GGA-PBEsol gives rock-salt CaS (Fm-3m) an aggregate compressional wave velocity V$_P$ of 6.630 km/s, a speed of sound (shear waves, polycrystal) of 3.959 km/s and a θ$_D$ from the mean sound velocity of 462.6 K.
PET-OMAD-S (machine-learned potential) predicts that B2 ZrRu has an aggregate compressional wave velocity V$_P$ of 5.500 km/s, a speed of sound (shear waves, polycrystal) of 2.854 km/s and a θ$_D$ from the mean sound velocity of 371.0 K.
MACE-MPA-0 (machine-learned potential) predicts that TaWVRu (F-43m, No. 216) has an aggregate compressional wave velocity V$_P$ of 5.468 km/s, a speed of sound (shear waves, polycrystal) of 2.609 km/s and a θ$_D$ from the mean sound velocity of 351.3 K.
Experiment gives PtBi2 (Pa-3) a Debye temperature of 199 K (cubic beta phase, single crystal, calorimetric, relaxation calorimetry). PET-OMAD-S (machine-learned potential) predicts that cubic platinum dibismuthide has an aggregate compressional wave velocity V$_P$ of 3.045 km/s, a speed of sound (shear waves, polycrystal) of 1.429 km/s and a θ$_D$ from the mean sound velocity of 163.2 K.